Formula & Space group & Method & Calculated E$_g$ [eV] & observed \\
\hline
Sc$_3$AgO & Imma, No. 74 & r2SCAN & 0.00 & - \\
MnZrO$_3$ & R3c, No. 161 & HSE06 & 4.54 & - \\
K$_2$Ni$_{12}$As$_7$ & P$\bar{6}$, No. 174 & r2SCAN & 0.00 & - \\
CdClF & R-3m & HSE06 & 4.57 & - \\
BiTeI & P3m1 & r2SCAN+D4 & 1.51 & optical gap 0.45 eV (295 K, indirect edge, includes energy of participating phonon, absorption edge) \\
V2BC & Cmcm & r2SCAN & 0.00 & - \\
spinel LiCrGeO$_4$ & Imma, No. 74 & r2SCAN & 2.66 & - \\
Ta$_5$W & C2/m, No. 12 & revTPSS & 0.00 & - \\
NaZn$_2$AlS$_4$ & I$\bar{4}$2m, No. 121 & r2SCAN+rVV10 & 2.98 & - \\
carlfriesite (CaTe$_3$O$_8$) & - & r2SCAN+rVV10 & 2.87 & - \\
Zn$_4$V$_2$O$_9$ & P2$_1$, No. 4 & r2SCAN+U & 2.75 & - \\
D024 HfPd$_3$ & P6$_3$/mmc, No. 194 & r2SCAN & 0.00 & - \\
antiperovskite Ca$_3$SnO & Pm$\bar{3}$m, No. 221 & HSE06 & 0.37 & - \\
Ge$_2$As$_2$Te$_5$ & P$\bar{3}$m1, No. 164 & rev-vdW-DF2 & 0.25 & - \\
low-pressure Mg$_3$BN$_3$ & - & DD-RSH-CAM & 3.54 & - \\
Al2VO5 & C2/c & r2SCANh & 2.42 & - \\
Ba$_2$Sn$_2$Bi & P4/mbm, No. 127 & r2SCAN+rVV10 & 0.00 & - \\
wurtzite MgS & P63mc & r2SCAN & 4.16 & - \\
Sc2GaTe & P63/mmc & r2SCAN & 0.00 & - \\
Ti4PN3 & P63/mmc & r2SCAN & 0.00 & - \\
ScAlCO & P6$_3$mc, No. 186 & r2SCAN & 1.51 & - \\
Pt$_7$Cu & Fm$\bar{3}$m, No. 225 & r2SCAN & 0.00 & - \\
hexagonal BiPO4 & P3121 & HSE06 & 5.78 & BiPO4 (phase not stated): band gap 4.2 eV (approximate value) \\
FeSi-type RuSi & P2$_1$3, No. 198 & r2SCAN0 & 1.50 & band gap 0.26 eV (electrical transport) \\
Ca2ScTaO6 & P21/c & DD-r2SCANH with spin-orbit coupling & 6.35 & - \\
Ru$_3$Rh$_7$ & C2/m, No. 12 & r2SCAN & 0.00 & - \\
Li2SrSiSe4 & I-42m & DD-RSH-CAM with spin-orbit coupling & 3.44 & - \\
Rb2TeS4 & C2/m & HSE06 & 2.40 & - \\
SrCa$_3$SiN$_4$ & I4$_1$/a, No. 88 & HSE06 & 2.38 & - \\
UIr$_3$ & Pm$\bar{3}$m, No. 221 & r2SCAN & 0.00 & band gap 0 eV (AuCu3 type, a metal, no gap) \\
TiNiGa & P$\bar{6}$2m, No. 189 & PBEsol & 0.00 & - \\
MgHg4Te5 & I-4m2 & HSE06 & 0.49 & - \\